La4ZnAs4O in P-43m was studied in DFT (PBEsol), where its computed band gap equals 0.00 eV.

Within DFT (PBEsol), In2AlGaN4 in P3m1 (-0.8% uniaxial strain along [11-20]) is found to have an average volume per atom of 13.1 Å3/atom.

Within r2SCAN+D3(BJ), TiSiP2I2 in Pm (at 1 GPa) is found to have a unit cell dimension a of 6.285 Å, a b-axis length of 3.542 Å, a unit cell dimension c of 6.739 Å, a D$_{calc}$ of 4.336 g/cm3, a ⟨d$_{NN}$⟩ of 2.455 Å and a shortest Ti nearest-neighbour distance of 2.443 Å.

Within DFT (PBEsol), monoclinic SnMgO$_2$ in P2$_1$/m (uniaxially strained by -1% along [010]) is found to have a reciprocal of the direction-averaged inverse hole effective mass of 1.204 m_0, an E(ε) − E(0) of 0.393 meV per atom and a uniaxial stress (+ tensile, − compressive) of -0.599 GPa.

Within DFT (PBEsol), trigonal ordered Sc$_{0.25}$In$_{0.75}$N in P3m1 ((0001)-plane biaxial strain: -0.8%) is found to have a unit cell dimension a of 3.501 Å, a unit cell dimension c of 11.26 Å, a D$_{calc}$ of 6.187 g/cm3, a ⟨d$_{NN}$⟩ of 2.121 Å, a shortest N nearest-neighbour distance of 2.082 Å and a longest center-to-vertex distance in the N coordination polyhedron of 2.165 Å.

As measured, unstrained Cu2S (P43212) has a volume of 15.02 Å³/atom (diffraction). cubic Cu$_2$S (cuprous sulfide) in Pn$\bar{3}$m ((001)-plane biaxial strain: +1.5%) was studied in MACE-MPA-0 (machine-learned potential), where its average volume per atom equals 20.4 Å3/atom.

orthorhombic ordered Mg$_{0.25}$Zn$_{0.75}$O in Pmm2 (uniaxially strained by -1.6% along [100]) was studied in DFT (r2SCAN), where its average volume per atom equals 11.8 Å3/atom.

As measured, unstrained PbS (Fm-3m) has a longitudinal speed of sound of 3.75 km/s (298 K) and a transverse speed of sound of 2.05 km/s (from the shear modulus and density). As measured, unstrained PbS (cubic, Fm-3m) has a Debye temperature of 227 K (single crystal). As measured, unstrained PbS (galena, Fm-3m) has a Poisson's ratio of 0.28 (isotropic mean value for mineral). Within DFT (PBEsol), cubic PbS (lead(II) sulfide) in Fm$\bar{3}$m (cell parameters taken from PbSe) is found to have a Poisson's ratio from the Hill-averaged bulk and shear moduli of 0.212, a polycrystalline longitudinal sound velocity of 3.263 km/s, an aggregate shear-wave velocity V$_S$ of 1.973 km/s and a Debye temperature from elastic constants of 212.7 K.

Within hybrid DFT (HSE06), trigonal ordered In$_{0.25}$Ga$_{0.75}$Te$_{0.25}$Se$_{0.75}$ in P3m1 ((0001)-plane biaxial strain: +3%) (remark: doubtful: the gap is so narrow that the bands may be crossed or inverted) is found to have a computed band gap of 0.14 eV.

An ultrathin sheet of SnAsSe was studied in DFT (PBEsol), where its formation energy per atom equals -0.12 eV atom⁻¹.

Within DFT (PBE), monoclinic BiSnCuAu in P2/m is found to have a D(E) averaged from about 0.2 eV below to about 0.2 eV above E$_F$ of 0.406 states/eV per atom.

rhombohedral ordered Cu$_3$Ga$_{0.5}$Al$_{0.5}$F$_6$ in R$\bar{3}$m was studied in PET-MAD-S 1.6 (machine-learned potential), where its average volume per atom equals 13.7 Å3/atom.

Na$_2$CaSnO$_4$ in No. 12 ((010) plane strained biaxially by -0.8%) was studied in HSE06@PBE, where its computed smallest direct gap equals 3.848 eV.

Experiment gives SiC (P3m1) a volume of 10.35 Å³/atom (diffraction). Within GFN1-xTB (tight binding), 14H-silicon carbide in P3m1 is found to have an average volume per atom of 11.3 Å3/atom.

hexagonal B$_2$NP in P$\bar{6}$m2 was studied in SevenNet-l3i5+D3(BJ) (machine-learned potential) (remark: doubtful: it relaxed to a cell whose proportions differ from the given one's by over 8%), where its average volume per atom equals 11.4 Å3/atom.

cubic CSi$_7$ in P$\bar{4}$3m was studied in MACE-MPA-0 (machine-learned potential), where its average volume per atom equals 17.3 Å3/atom.

When YNbO4 (C2/c) is measured, the volume is 12.36 Å³/atom (diffraction). tetragonal YNbO$_4$ (yttrium niobate) in P$\bar{4}$m2 was studied in DFT (PBEsol), where its average volume per atom equals 11.3 Å3/atom.

tetragonal Ti$_2$CO$_2$ in I4/mmm was studied in rVV10, where its D(E) averaged from about 0.2 eV below to about 0.2 eV above E$_F$ equals 0.143 states/eV per atom.

Within PET-MAD-S 1.6 (machine-learned potential), hexagonal MoSb in P$\bar{6}$m2 (remark: without LO-TO splitting) is found to have a highest-frequency Γ mode without LO–TO splitting of 250 cm^-1.

Experiment gives SnS2 (P-3m1) a band gap of 2.22 eV (CdI2 type, single crystal, 300 K, indirect, allowed transitions, optical absorption). Within GW (G₀W₀@PBE), 2H-tin(IV) sulfide in P$\bar{3}$m1 is found to have a computed band gap of 2.10 eV.

Experiment gives Sb2S3 (Pnma) a formation enthalpy of -36 kcal/mol (298 K). orthorhombic Sb$_2$S$_3$ (antimony sulfide) in Pnma was studied in SevenNet-l3i5+D3(BJ) (machine-learned potential), where its formation energy per atom equals -0.39 eV atom⁻¹.

monoclinic InSc$_5$N$_6$ in C2/m ((001)-plane biaxial strain: -0.5%) was studied in SevenNet-l3i5 (machine-learned potential), where its E(ε) − E(0) equals 0.703 meV per atom and its mean in-plane stress σ$_∥$ (positive = tensile) equals -1.938 GPa.

Within DFT-LDA, tetragonal Cr$_2$Nb$_2$CN in P4mm (uniaxially strained by -1.5% along [100]) is found to have a computed band gap of 0.00 eV.

hexagonal AuNi$_4$La in P$\bar{6}$m2 was studied in MACE-MPA-0 (machine-learned potential), where its formation energy per atom equals -0.29 eV atom⁻¹.